First-principles data

formula; symmetry; case; lab value; functional; remark; result
orthorhombic Mn2SiB; #31; -; -; PBEsol; -; "density of states N(E) averaged over approximately E_F ± 0.2 eV 0.547 states/eV per atom; spin polarization near E_F -51.01 %; largest local magnetic moment (spin contribution) 1.774 μB"
monoclinic SnGe4SeTe4; #8; -; -; PBE; doubtful: it includes the strain energy of another functional's geometry; ΔE_f -0.16 eV/atom
TaAlB4; Pmmm; -; -; MACE-MPA-0 (machine-learned potential); -; "G_Hill 144.6 GPa; aggregate Young's modulus Y (VRH) 369.7 GPa"
hexagonal BaSrMn2O6; #187; -2.4% uniaxial strain along [1-100]; -; PBE; not the ground state; "largest local magnetic moment (spin contribution) 2.719 μB; E_strain 3.381 meV atom⁻¹; uniaxial stress (tension positive) -3.189 GPa"
trigonal WCo2; #164; on the lattice of WMo2; -; PW91; -; theoretical electronic band gap 0.00 eV
HfSi5N8; R-3m; on the lattice of GeSi5N8; -; r2SCAN; -; "average nearest-neighbor distance 1.795 angstrom; average of the 6 shortest interatomic distances from the Hf site 2.034 angstrom"
orthorhombic NiInF5; #63; -; -; r2SCAN; -; largest local magnetic moment (spin contribution) 1.790 μB
2H-silicon carbide; #186; -0.75% biaxial strain in the (0001) plane; unstrained SiC (P63mc): volume = 10.34 Å³/atom (diffraction); CHGNet 0.3.0 (machine-learned potential); -; average volume per atom 10.4 Å3/atom
rock-salt hafnium nitride; -; -; -; PET-MAD-S 1.6 (machine-learned potential); without LO-TO splitting; highest-frequency Γ mode without LO–TO splitting 493 cm^-1
orthorhombic Rb2MnTe2; #72; at 2 GPa; -; PBE; -; theoretical electronic band gap 0.84 eV
trigonal GaAl2PAs2; #156; at 4.5 GPa; -; HSE06@PBE; -; theoretical direct gap E_g,dir 2.536 eV
hexagonal TiCoGe; #189; -1.2% biaxial strain in the (11-20) plane; -; PBE; -; net magnetization 0.11 μB/atom